Computed values

Calculations on CrO3Sn (space group No. 11) with PBE+U yield a net magnetization of 0.6 μB per atom. With PBE, we obtain for Co2FeSi (space group No. 225) a net magnetization of 1.4 μB per atom. In experiments on it, the saturation moment per atom is 1.482 μB (powder, 4.2 K, SQUID magnetometry). With PBE+U, we obtain for CrNiO3 (space group No. 146) a net magnetization of 0.2 μB per atom. With rev-vdW-DF2, we obtain for BiFe (space group No. 63) (remark: not the ground state) a net magnetization of 0.0 μB per atom.